| compound | space group | case | measured | method | computed band-gap energy [eV] |
|---|---|---|---|---|---|
| CsGdCdS₃ | Cmcm | - | - | HSE | 3.74 |
| K₂GeTe₃ | C2/m | - | - | HSE | 1.02 |
| Li3CaAg2 | C2/m | - | - | r²SCAN | 0.00 |
| BSe | R-3m | start: r²SCAN | - | GW (G0W0@r2SCAN) | 3.08 |
| SrAu2Zn4 | Pnma | - | - | r²SCAN | 0.00 |
| CdFeO₃ | Pnma | - | - | r²SCAN | 0.00 |
| IrPS | P213 | - | - | HSE | 2.71 |
| Y₁₁RuF₃₆ | P1 | - | - | HSE | 4.05 |
| Sr₃CaTi₄O₁₂ | C2 | - | - | DD-r2SCANH with spin-orbit coupling | 4.04 |
| Bi2In4O9 | Pbam | - | - | HSE | 3.63 |
| SrInGeH | P3m1 | - | - | HSE | 0.94 |
| SrBiO3 | R3 | - | - | HSE | 2.91 |
| PbNi₇B₁₆O₃₂ | C2 | - | - | r2SCAN+U | 2.06 |
| La5In2 | C2/c | - | - | r²SCAN | 0.00 |
| Y₆As₅Te | C2/m | - | - | r2SCAN+rVV10 | 0.00 |
| CaHgO₂ | R3̄m | - | - | HSE | 3.90 |
| CsZr2(AsO4)3 | R-3c | - | - | DD-RSH-CAM with spin-orbit coupling | 8.96 |
| LaAgOSe | P4/nmm | - | - | HSE | 2.22 |
| Mg₈Ga₄TiO₁₆ | P1̄ | - | - | HSE | 4.63 |
| Ga₂TeS₂ | I4₁md | - | - | r²SCAN | 2.48 |
| Bi₄MnFe₃O₁₂ | P1 | - | - | HSE | 2.64 |
| SrPbCdO₄ | P2/m | - | - | HSE | 2.14 |
| BiCoO₃ | Pnma | - | BiCoO3 (tetragonal perovskite, P4mm): band gap 1.7 eV (powder, soft X-ray emission and absorption) | HSE | 1.61 |
| ZrTi₂O₆ | P1 | - | - | HSE | 4.38 |